Simulation summary

rVV10 gives GaAl3N3Sb (P3m1, trigonal) a lowest Γ-point phonon frequency excluding acoustic modes (imaginary reported as negative) of 38.48 cm^-1.

PET-OMAD-S (machine-learned potential) gives NaCdTeI (R3m, rhombohedral) a ΔHf of -0.75 eV atom⁻¹.

Measurements on unstrained HfS3 (P21/m) find a highest zone-centre phonon of 525 cm⁻¹ (Bu diatomic S-S stretch, infrared transmission). rVV10 gives HfS3 (P21/m) (+1% uniaxial strain along [100]) (remark: without LO-TO splitting) a highest phonon wavenumber at q = 0 (without LO–TO splitting) of 492 cm^-1.

HSE06 hybrid DFT gives Ba3TiSe5 (I4/mcm, tetragonal) (using the Ba3SiSe5 cell parameters) a computed Eg^dir of 1.779 eV.

HSE06 hybrid DFT gives Ag6P2O6SeS (R3, rhombohedral) a computed electronic band gap of 1.92 eV.

MS0 gives Cu3AuSn2 (P-3m1, trigonal) a DOS near EF (about ±0.2 eV) of 0.335 states/eV per atom.

r²SCAN+SOC gives BaMg2AgZn (I4mm) a volume per atom of 26.3 Å3/atom.

r2SCAN meta-GGA gives ZnZrN2 (I-42d, tetragonal) a lowest Γ-point phonon frequency excluding acoustic modes (imaginary reported as negative) of 148.1 cm^-1, an average lattice thermal conductivity at 300 K of 19.82 W m-1 K-1, a 300 K lattice thermal conductivity (LTC) transverse to the c axis of 19.18 W m-1 K-1, a c-axis component of the lattice thermal conductivity tensor at 300 K of 21.11 W m-1 K-1 and a mean phonon thermal conductivity κph at 300 K, excluding phonon-isotope scattering of 20.86 W m-1 K-1.

In the lab, In (I4/mmm) shows a volume of 26.02 Å³/atom (diffraction). PET-OMAD-S (machine-learned potential) predicts that body-centered tetragonal indium metal (remark: doubtful) has a volume per atom of 25.6 Å3/atom.

r2SCAN meta-GGA gives NaSrRhF6 (P312) a static dielectric constant ε0 of 7.0.

r2SCAN meta-GGA gives Cu2ZnSiSSe3 (Cm, monoclinic) ((001)-plane biaxial strain: +1.6%, cell clamped out of plane) a lowest Γ-point phonon frequency excluding acoustic modes (imaginary reported as negative) of 69.50 cm^-1.

BLYP gives MgCd2HgS2Se2 (Pm, monoclinic) a CBM effective mass of 0.08 m0.